Simulation summary

Formula	Space group	Theory	Cell volume per atom [Å³/atom]	observed
As2Bi4La3Te2Y5	Cm	HSE06	31	-
Mo2ReS5Te	Cm	r²SCAN+D3(BJ)	19	-
Ti3GaO	Cmcm	MACE-MPA-0 (machine-learned potential)	14	-
AgScTe2	P-42_1m	PET-OMat-S+D3(BJ) (machine-learned potential)	25	-
FeMnPtTi	F-43m	PBEsol	13	-
CdSr4O5	C2/m	SevenNet-l3i5 (machine-learned potential)	17	-
F6SrZn2	C2/m	HSE06	15	-
Mo3Zn2N	P4132	PBEsol	13	-
Ca4GeS5	I4	TPSS	23	-
Ba2CaIn2Sb4	C2/m	r2SCAN	34	-
As4La5S	I4/mmm	r²SCAN+D4	29	-
h-BN	P63/mmc	rev-vdW-DF2	9	volume 9.04 Å³/atom (diffraction)